PBEsol run on CoPt2Zn [P4mm] finished: mass density = 15.91 g/cm³, average nearest-neighbour interatomic distance = 2.571 Å, a-axis length = 2.735 Å, c-axis lattice parameter = 7.179 Å, average of the 12 shortest interatomic distances from the Pt site = 2.719 Å
HSE06 run on YTaN2O [Pmc21], at 10 GPa finished: theoretical energy band gap = 3.13 eV; vs measured: YTaN2O (alloy, Pnma) at ambient pressure: band gap = 2.1 eV (diffuse reflectance)